First-principles data

SnSiC2 [P3m1], -2.25% biaxial strain in the (0001) plane
functional: GLLB-SC
computed band gap: 2.60 eV

antiperovskite Fe3MnN, uniaxial [110] strain of -1%
functional: GGA-PBEsol
computed band gap: 0.00 eV

ordered Ge0.5Si0.5O2 [Cmmm, No. 65], (001)-plane biaxial strain: +1.6%, cell clamped out of plane
functional: HSE06@PBE
computed band gap: 4.27 eV

BaSrTi2O6 [P4/mmm]
functional: DFT-LDA
computed band gap: 1.78 eV
experiment: Ba0.5Sr0.5TiO3 (alloy, Pm-3m): optical gap 3.05 eV (film, spin-coated at 5500 rpm on Si, annealed at 850 C, Tauc plot from reflectance)

Ti3Sr2BaO9 [P-3m1, No. 164]
functional: HSE
computed band gap: 3.27 eV

PbGe3S4 [Cm, No. 8]
functional: HSE06@PBE
computed band gap: 1.02 eV

anatase titanium(IV) oxide [I41/amd, No. 141], (001)-plane biaxial strain: +2.4%, cell clamped out of plane
functional: GW (G0W0 from PBEsol)
computed band gap: 3.42 eV
experiment: unstrained TiO2 (I41/amd): band gap 3.4 eV

GeSi5C6 [P3m1]
functional: HSE06@PBE
computed band gap: 2.67 eV

SnZrO4 [Pnc2, No. 30], at the lattice parameters of TiSnO4
functional: revPBE
computed band gap: 3.82 eV

ordered ZnS0.5Se0.5 [R3m, No. 160]
functional: GGA-PBE
computed band gap: 1.36 eV

orthorhombic molybdenum digermanide, uniaxial [100] strain of +2.4%
functional: GGA-PBE
computed band gap: 0.00 eV
experiment: unstrained MoGe2 (phase not stated): band gap 0 eV (metallic, no gap)

ZnMnS2 [Cm, No. 8], biaxially strained by +1% in the (010) plane
functional: r²SCAN
computed band gap: 1.91 eV

ZrSi4C5 [R3m, No. 160], at the lattice parameters of GeSi4C5
functional: r²SCAN
computed band gap: 0.89 eV

ordered Ge0.125Si0.875 [P-4m2, No. 115], (001)-plane biaxial strain: -3%, cell clamped out of plane
functional: GW (G0W0 from PBE)
computed band gap: 0.75 eV

rock-salt ZnO [Fm-3m], +3% biaxial strain in the (001) plane
functional: HSE06@PBE
computed band gap: 2.20 eV
experiment: unstrained ZnO (wurtzite, P63mc): band gap 3.2 eV

half-Heusler PtZrGe [F-43m, No. 216], at the lattice parameters of TiPtGe
functional: GW (G0W0 from PBE)
computed band gap: 1.67 eV

AlGa4AsPSb3 [P1, No. 1], P1 ordered phase, 60% dissimilar pairs
functional: HSE
computed band gap: 0.96 eV

boron monophosphide (BP) [P-6m2, No. 187]
functional: GFN1-xTB (tight binding)
computed band gap: 0.70 eV
experiment: BP (F-43m): band gap 2.0 eV (300 K)

HfSeTe, atomically thin sheet, at the lattice parameters of WSeTe
functional: HSE
computed band gap: 0.00 eV

Co2ZnMgF10 [C2, No. 5]
functional: PBE0
computed band gap: 4.28 eV

InAl2Sc3N6 [P31m, No. 157]
functional: GGA-PBEsol
computed band gap: 2.12 eV

Mo2SSeTe2 [P3m1, No. 156]
functional: PW91
computed band gap: 0.24 eV

Zn2SiGeN4 [Pc, No. 7]
functional: HSE06@PBE
computed band gap: 4.20 eV

CaMnTe2 [C2/m]
functional: GGA-PBE
computed band gap: 0.61 eV